crystal  space group  case  functional  result  experiment
KBaRuO4  P4/nmm  double counting: following, kelvin: 600  PBEsol+DMFT at 600 K, paramagnetic  paramagnetic bandgap Eg calculated with DMFT 0.0 eV; largest long-lived local moment along one axis in paramagnetic DMFT 2.0 μ_B; highest DMFT-calculated instantaneous local moment along the quantization axis 2.41 μ_B  -
Cs9Mn2O2F9  I4/mmm  -  r²SCAN+U  highest magnetic moment on any atom 4.19 μ_B; magnetisation μ0M 0.00 T; energy advantage of parallel spin alignment over the best alternative arrangement -30 meV per magnetic atom  -
VOBrF  P4mm  -  r²SCAN+U  maximum altermagnetic spin splitting 0.05 eV; mean altermagnetic spin-splitting energy ⟨ΔE⟩ 0.008 eV; E(lowest non-altermagnetic order) − E(lowest altermagnetic order) 4.7 meV per magnetic atom  -
RhOCl  Pmmn  orbitals: Cl O Rh  r²SCAN+rVV10  E_exf 17.5 meV Å⁻²; relative Cl-s weight at the valence band edge of the isolated layer 0.0 %; relative Cl-p weight at the valence band edge of the isolated layer 21 %; relative O-s weight at the valence band edge of the isolated layer 0.0 %; relative O-p weight at the valence band edge of the isolated layer 23 %; relative Rh-s weight at the valence band edge of the isolated layer 0.0 %  -
BaAg2SnS4  I222  -  r2SCAN  volume 25 Å3/atom  volume 24.78 Å³/atom (diffraction)
SrHgGe  P63mc  -  PBE  E_form -0.5 eV atom⁻¹  -
ZnCoF6  R-3  -  r²SCAN+U  magnetic moment 0.0 μ_B/atom  -
W3MnB4  Pmm2  -  r2SCAN  shear modulus of elasticity 207.3 GPa; modulus of elasticity in tension 511 GPa  -
SrV2(P2O7)2  P-1  -  r²SCAN+U  E_form -2.7 eV atom⁻¹  -
Lu2ZnS4  Fd-3m  -  r2SCAN  magnetic moment 0.0 μ_B/atom  -
Mg2BN2H  C2/m  -  r2SCAN  E_form -0.8 eV atom⁻¹  -
CaBiO2Br  Cmcm  -  r²SCAN+rVV10  density 6.18 g cm⁻³  -
LiCuS  Cmcm  -  r2SCAN  theoretical minimum direct energy gap 1.75 eV  -
Cs3NbSe4  I-43m  -  PBE  magnetic moment 0.0 μ_B/atom  -
Li2NiBr4  Cmmm  -  r2SCAN  E_form -1.3 eV atom⁻¹  -
Tl2Ag2TeS  Pmc21  -  r²SCAN+rVV10  density 8.61 g cm⁻³; signed distance to the hull of all other phases (positive above) 19 meV per atom; E_coh 3.01 eV atom⁻¹  -